Calculated properties

wurtzite ZnO (P63mc) by DFT (r2SCAN) => atomic volume 11.9 Å³ per atom; vs experiment: volume 11.80 Å³/atom (diffraction)
Ruddlesden-Popper Ba2SnO4 (I4/mmm), (001) surface, 19.9 Å film by HSE06@PBE => ionisation energy 5.02 eV
Rb₃Cr₂Cl₉ (P6₃/mmc, hexagonal) by PET-OMat-S (machine-learned potential) => enthalpy of formation -1.73 eV atom⁻¹
ordered InTe₀.₅Se₀.₅, 2D sheet by DFT (LDA) (remark: doubtful) => ionisation energy 5.88 eV
ordered In₀.₅Ga₀.₅P (P3m1, trigonal), neutral phosphorus vacancy (next to 1 Ga and 3 In), simulation box of 36 atoms by DFT (LDA) (remark: doubtful) => total spin moment ms of the cell 0.238 μ_B, largest on-site spin moment 0.033 μ_B
Sr₂SnBiP₂(110) surface (P4mm, tetragonal), slab thickness = 6.3 Å by DFT (r2SCAN) => surface energy per unit area 0.40 J/m2
ordered Hf₀.₅Zr₀.₅C (P4/mmm, tetragonal), neutral antisite zirconium on the hafnium sublattice, simulation box of 32 atoms by DFT (r2SCAN) => mean radial displacement of the defect's first coordination shell (positive outward) 0.015 Å, largest displacement magnitude among host-lattice atoms 0.015 Å
ZnGeBr₆ (R3, rhombohedral), 2D sheet, number of layers: 1 by PBE+D3(BJ) => cleavage energy 0.20 J/m2